| compound | symmetry | case | method | remark | magnetic moment per atom [μB/atom] | measured |
|---|---|---|---|---|---|---|
| TbCo2B2 | I4/mmm | - | HISS | not the ground state | 1.21 | - |
| TaFe₂Pt | I4̄m2, no. 119 | (100) surface plane, 5.6 Å film | DFT-HSE06 | - | 1.31 | - |
| Fe₂Co₃Ni₂ | - | film with its surfaces parallel to the (100) planes, about 8 Å thick (on the ordered crystal's own axes), with Ru for the outermost Fe | DFT-HSE06 | - | 1.83 | - |
| Mn₂ZnC | R3̄m, no. 166 | (112̄0) surface plane, 7.0 Å film | DFT-HSE06 | - | 1.51 | - |
| M-type GdTaO₄ | - | - | HSEsol | - | 1.17 | saturation moment per atom = 1.147 μB (powder, saturating magnetisation at 2 K and 9 T) |
| CaMn2Bi2 | P21/m | - | DFT-r2SCAN | not the ground state | 1.52 | - |
| FeZn2 | Cmcm | (110) surface, 10.2 Å film | DFT-HSE06 | - | 0.95 | - |
| UMn₄P₂ | P4₂/mnm, no. 136 | (001) surface plane, 5.4 Å film | DFT-PBEsol | doubtful | 0.89 | - |
| Fe₃Al | P6₃/mmc, no. 194 | (0001) surface plane, 10.3 Å film | BLYP | - | 1.69 | - |
| Mg2Sc3Ni2 | Cmmm | - | DFT-PBEsol | - | 0.03 | - |
| Mn₂CoS₆ | C2/m, no. 12 | - | rVV10 | - | 0.59 | - |
| In₂CrTeO₈ | Cmmm, no. 65 | - | DFT-r2SCAN | - | 0.17 | - |
| Hf₅MnRh₄ | P4/mmm, no. 123 | (110) surface plane, 9.0 Å film | HSEsol | - | 0.28 | - |
| CoCu₃Al₄ | P4/mmm, no. 123 | - | DFT-r2SCAN | - | 0.09 | - |
| Co₄NiCu₂ | R3m, no. 160 | (112̄0) surface plane, 3.7 Å film | WC | - | 1.16 | - |
| MnPt₄Fe₅ | P4/m, no. 83 | - | rev-vdW-DF2 | - | 1.86 | - |
| LiEuO2 | Pnma | (100) surface, 11.3 Å film | DFT-PBEsol | - | 1.50 | - |
| HfVAu₄ | P4/mmm, no. 123 | (110) surface plane, 9.8 Å film | DFT (LDA) | - | 0.27 | - |
| MnNi₄Ge | - | film with its surfaces parallel to the (100) planes, about 11 Å thick (on the ordered crystal's own axes) | DFT-HSE06 | - | 1.05 | - |
| Fe₂Co₅Ge | Pbam, no. 55 | (100) surface plane, 7.3 Å film | DFT-PBEsol | - | 1.49 | - |
| DyAlO3 | Pnma | (001) surface, 10.3 Å film | DFT-PBEsol | doubtful | 0.50 | - |
| Fe₂Ir₄Pt₃ | C2/m, no. 12 | - | PBEsol+SOC | not the ground state | 0.63 | - |
| Ho₂CF₂ | P3̄m1, no. 164 | - | DFT-r2SCAN | - | 1.60 | - |
| CmCl₃ | P6₃/m, no. 176 | (0001) surface plane, 4.1 Å film | HISS | - | 1.75 | - |
| RhCo2Ni2Al5 | P4/mmm | (101) surface, 5.6 Å film | DFT-HSE06 | - | 0.33 | - |
| RuRhCoAl | P3m1, no. 156 | - | DFT (LDA) | - | 0.52 | - |
| IrNi₃Cu₂ | P3̄m1, no. 164 | - | DFT-r2SCAN | doubtful | 0.47 | - |
| Ir₃Co | - | film with its surfaces parallel to the (100) planes, about 8 Å thick | DFT-r2SCAN | - | 0.74 | - |
| RhPd5Au3 | Imm2 | - | DFT-r2SCAN | - | 0.28 | - |
| β-Co₂As₂O₇ | - | (110) surface plane, 5.0 Å film | r2SCAN+rVV10 | - | 0.55 | - |
| LuVO₃ perovskite | - | (100) surface plane, 11.1 Å film | DFT-HSE06 | - | 0.40 | - |
| Sr₂CuGe₂O₇ | P4̄2₁m, no. 113 | - | SOGGA | - | 0.08 | - |